L12 VRh3, [111] axis strained uniaxially by -1.5% by HSE12 => cell volume per atom 13.0 Å^3/atom [experimental value: unstrained VRh3 (Pm-3m): volume = 13.66 Å³/atom (diffraction)]
γ′-Ni3Al [Pm-3m], +2% uniaxial strain along [001], other dimensions held by PET-OMat-S (machine-learned potential) => minimum optical phonon frequency ω_min at the Γ point (imaginary modes negative) 196.7 1/cm
monoclinic Be2Cd2Se3Te [Pm] by PBEsol => CBM effective mass 0.12 m_0
monoclinic Zr3Mo3C4 [C2] by r2SCAN => cell volume per atom 13.4 Å^3/atom
monoclinic Ag2CdSiS3Se [Cm] by HLE16 => CBM effective mass 0.29 m_0
trigonal Mo2SSe2Te [P3m1] by r²SCAN+rVV10 => formation energy from the elements -0.48 eV per atom
anatase TiO2 [I41/amd] by r²SCAN+D3(BJ) (remark: without LO-TO splitting) => ω_max(Γ) 637 1/cm [experimental value: highest zone-centre phonon = 639 cm⁻¹ (anatase, powder, Raman)]
tetragonal CoAg2Cu [P4/mmm] by HSE12s (remark: doubtful; without LO-TO splitting) => ω_max(Γ) 183 1/cm